First-principles data

## Sc₂GaAl₅N₈ [No. 8], neutral Al vacancy defect (Vac_Al) (site 3 of 4), periodic cell with 32 atoms
revPBE0 results
computed HOMO-LUMO gap: 2.213 eV
M_tot per cell: 1 μB
maximum local spin moment: 0.513 μB

## ordered Zr₀.₂₅Ti₀.₇₅Te₂, neutral Zr-on-Ti antisite defect (Zr_Ti) in a sheet, periodic cell with 36 atoms
HISS results
computed HOMO-LUMO gap: 0.041 eV

## ordered GaSe₀.₅S₀.₅, neutral S-on-Ga antisite defect (S_Ga) (next to 1 Ga, 2 S and 1 Se) in a sheet, periodic cell with 32 atoms
HISS results
computed HOMO-LUMO gap: 1.719 eV
M_tot per cell: 1 μB
maximum local spin moment: 0.479 μB

## AgAuS [No. 11], As at the S position (As_S), site fraction 1/12
optB88-vdW results
computed HOMO-LUMO gap: 0.000 eV

## copper indium ditelluride [No. 122]
DFT-LDA results
computed HOMO-LUMO gap: 0.000 eV

## Cd₅ZnSe₃Te₃ [No. 156], Sb at the Te position (Sb_Te) (site 2 of 3), site fraction 1/9
r2SCAN+D4 results
computed HOMO-LUMO gap: 0.000 eV

## VMoO5 [P4/n]
HSE results
computed HOMO-LUMO gap: 2.472 eV
maximum local spin moment: 1.011 μB
measured: ordered moment = 0.41 μB (for V, 2 K, neutron powder diffraction)

## In₇GaAs₅Sb₃ [No. 6], neutral As-on-Sb antisite defect (As_Sb) (site 2 of 3), periodic cell with 32 atoms
GGA-PBEsol results
computed HOMO-LUMO gap: 0.000 eV

## stannite Cu2HgSiTe4 [I-42m], W substituting for Hg, 1 in 4
PBEsol0 results
remark: doubtful: the moment doesn't fit the electron count, so bands are partly filled on this k-mesh
computed HOMO-LUMO gap: 0.000 eV
M_tot per cell: 2.25 μB
maximum local spin moment: 1.562 μB

## InGa₂As₃ [No. 25], Al at the Ga position (Al_Ga) (site 1 of 3), site fraction 1/8
DFT-LDA results
computed HOMO-LUMO gap: 0.023 eV

## Zn₃S₂Se [No. 157], Sb at the Zn position (Sb_Zn) (next to 4 S), doped with 16.7% antimony
revTPSS results
computed HOMO-LUMO gap: 0.000 eV

## Ga6AlAs7 [R3], neutral Ga vacancy (site 2 of 2), 42-atom cell
HSE results
computed HOMO-LUMO gap: 0.000 eV